Simulation summary

ZnCu₂O₄ [I4₁/amd] by Boltzmann equation in the hybrid HSE06 -> share of the lattice thermal conductivity that is tunnelling between modes at 300 K by the Boltzmann equation in HSE06 2.12 %, ratio of the best direction's lattice thermal conductivity to the worst's at 300 K by the Boltzmann equation in HSE06 5.07, lattice thermal conductivity in its worst direction at 300 K by the Boltzmann equation in HSE06 7.61 W/(m K), mean width of the phonons, as a share of their frequency, in HSE06 at 300 K 1.1 %, mean lattice thermal conductivity in HSE06 at 300 K 28.24 W/(m K)
SnZnSbP [Cc] by r2SCAN+rVV10 -> lattice thermal conductivity along a at 300 K by the Boltzmann equation in r2SCAN 13.42 W/(m K), lattice thermal conductivity along b at 300 K by the Boltzmann equation in r2SCAN 13.16 W/(m K), lattice thermal conductivity along c at 300 K by the Boltzmann equation in r2SCAN 13.51 W/(m K), free path beyond which half of the heat is carried at 300 K by the Boltzmann equation in r2SCAN 180.2 nm, mean lattice thermal conductivity with one isotope of each element at 300 K by the Boltzmann equation in r2SCAN 14.09 W/(m K), share of the heat-carrying phonons' scattering that is by four-phonon collisions at 300 K by the Boltzmann equation in r2SCAN 13.0 %
Cu₂LuO₄ [I4₁/a] by r2SCAN+U -> density 8.23 g/cm³, energy above competing phases -34 meV/atom
Sb₃AsTe₆(205̄) surface [P2₁/m] by r2SCAN+D4 (remark: may be polar) -> surface energy 0.18 J/m²
ordered Mg₀.₂₅Zn₀.₇₅Te [I4̄2m] by derived from first-order quasi-harmonic phonons in HSE06 (with r2SCAN's k-mesh correction) -> mismatch between 17 × 10⁻⁶/K and the mean linear thermal expansion at 300 K by HSE06 8.72 10⁻⁶/K
Pr₂Ca(110) surface [I4/mmm] by r2SCAN meta-GGA -> surface energy 0.72 J/m²
Sr₄Se₃ [R3̄m] by r2SCAN+rVV10 -> plasma frequency along a 1.29 eV, plasma frequency along b 1.29 eV, plasma frequency along c 0.51 eV, highest plasma frequency of any direction 1.29 eV
VMg₂N₃ [Cmc2₁] by a thermal average over PBEsol's bands (fitted to HSE06's) -> holes' conductivity mass on HSE06's bands 1.718 mₑ
La2GaN3 [C2/c] by r2SCAN+rVV10 -> lattice thermal conductivity along a at 300 K by the Boltzmann equation in r2SCAN 3.14 W/(m K), lattice thermal conductivity along b at 300 K by the Boltzmann equation in r2SCAN 3.15 W/(m K), lattice thermal conductivity along c at 300 K by the Boltzmann equation in r2SCAN 3.35 W/(m K), free path beyond which half of the heat is carried at 300 K by the Boltzmann equation in r2SCAN 38.9 nm, mean lattice thermal conductivity with one isotope of each element at 300 K by the Boltzmann equation in r2SCAN 3.21 W/(m K), share of the heat-carrying phonons' scattering that is by four-phonon collisions at 300 K by the Boltzmann equation in r2SCAN 7.4 %
TiTaAl6 [P4/mmm], (101) surface by r2SCAN meta-GGA -> work function 4.35 eV
RuTa₄ [I4/m] by r2SCAN meta-GGA -> spin polarisation of the current, negative for the minority spin 0.00 %, lowest plasma frequency of any direction 4.68 eV, highest plasma frequency of any direction 5.94 eV, resistivity times mean free path 11.2 10⁻¹⁶ Ω m², resistivity times mean free path, along the best axis 8.1 10⁻¹⁶ Ω m², resistivity times mean free path, along the worst axis 13.9 10⁻¹⁶ Ω m²
V₅MgO₁₂ [P1] by Boltzmann equation in r2SCAN+U (remark: without scattering by spins) -> ratio of the lattice thermal conductivity in r2SCAN+U at 300 K in the best direction to that in the worst 1.51, lattice thermal conductivity in r2SCAN+U at 300 K in the worst direction 1.83 W/(m K), mean lattice thermal conductivity at 300 K by the Boltzmann equation in r2SCAN+U 2.20 W/(m K)
SrMg2Pd [Cmcm] by r2SCAN meta-GGA -> formation energy -0.45 eV per atom
zincospiroffite (Zn₂Te₃O₈) by HSE06 hybrid DFT -> computed least direct gap 4.83 eV, computed band gap with spin-orbit coupling 4.80 eV, density 5.41 g/cm³, energy above competing phases -12 meV/atom; vs lab value: band gap 3.75 eV (single crystal, optical absorption)
HoFe2B2 [I4/mmm] by r2SCAN+rVV10 (remark: 4f moments left out) -> magnetic moment 0.63 μB per atom
MnP-type nickel monosilicide [Pnma] by r2SCAN meta-GGA -> formation energy -0.47 eV per atom; vs lab value: formation enthalpy -0.464 eV/atom (298 K)
Sc₄Sb₃ [I4̄3d] by r2SCAN+rVV10 -> volume 23.4 Å³ per atom
zirconium oxysulfide [P2₁3] by r2SCAN meta-GGA -> Debye mean of the sound speeds 3.85 km/s, highest sound speed in any direction 6.73 km/s, lowest sound speed in any direction 3.36 km/s, acoustic impedance of a polycrystal 33.0 MRayl, least lattice thermal conductivity at 300 K by Cahill's model 1.02 W/(m K)
Co₂La₂Cl [P6̄m2] by r2SCAN meta-GGA -> width of the hyperbolic range of photon energy 0.00 eV, chroma C* 5, lightness L* 73.9, redness a* -3, yellowness b* 4, least plasma energy over polarisations 1.12 eV
barium uranate(IV) [Pnma] by Meep, on r2SCAN with the gap of HSE06 -> wire-grid extinction ratio at 248 nm 3.8 dB, wire-grid transmittance at 248 nm 84 %
InAg₃Ba₂ [Cm] by r2SCAN meta-GGA -> formation energy -0.33 eV per atom
VSc₃O₆ [Ibca] by r2SCAN+U (remark: the magnetic order is undecided) -> largest atomic moment 1.55 μB, magnetisation 0.00 T, lead of parallel spins over the best other order 0.0 meV per magnetic atom
Zr₃Y₄O₁₂ [P1̄] by r2SCAN meta-GGA -> lattice thermal conductivity along a at 300 K by the Boltzmann equation in r2SCAN 6.36 W/(m K), lattice thermal conductivity along b at 300 K by the Boltzmann equation in r2SCAN 7.18 W/(m K), lattice thermal conductivity along c at 300 K by the Boltzmann equation in r2SCAN 5.38 W/(m K), free path beyond which half of the heat is carried at 300 K by the Boltzmann equation in r2SCAN 56.3 nm, mean lattice thermal conductivity with one isotope of each element at 300 K by the Boltzmann equation in r2SCAN 6.39 W/(m K), share of the heat-carrying phonons' scattering that is by four-phonon collisions at 300 K by the Boltzmann equation in r2SCAN 3.7 %
pyrite-type CdSe2 [Pa-3], temperature: 600, carriers: electrons, doping: 19 by strained cells' stresses (r2SCAN+rVV10) -> longitudinal modulus, as AMSET was given it 91 GPa
CoMnP₂ [Pmc2₁] by r2SCAN meta-GGA -> volume 11.7 Å³ per atom
Ti₂RaO₅ [Pnma] by r2SCANh -> static dielectric constant 18.2
Ag2GaAlO4 [P-3m1] by r2SCAN meta-GGA -> magnetic moment 0.00 μB per atom
Ag3Pb2Cl7 [Cmc21], (100) surface by r2SCAN+rVV10 -> ionization energy 6.54 eV
potassium hexafluoromolybdate(III) [Fm3̄m], (100) surface by r2SCAN+U -> surface energy 0.23 J/m²
Bi₂CaSe₄ [R3̄m] by AMSET without the carriers' screening of phonons (r2SCAN's bands fitted to HSE06's, with spin-orbit coupling) -> share of polar phonons in the pure crystal's scattering of electrons at 600 K 98 %, ratio of the best axis's peak power factor with electrons at 600 K by AMSET to the worst axis's at that doping 9.3, peak power factor with electrons at 600 K by AMSET along the best axis 3.4 μW/(cm K²), conductivity with 10¹⁹ electrons per cm³ at 600 K by AMSET 79 S/cm, mobility with 10¹⁹ electrons per cm³ at 600 K by AMSET 49 cm²/(V s)
CoSnP₂O₈ [C2/m] by r2SCAN+U -> formation energy -2.20 eV per atom
lithium calcium silicate [I4̄2m] by HSE06 hybrid DFT -> computed band gap 7.30 eV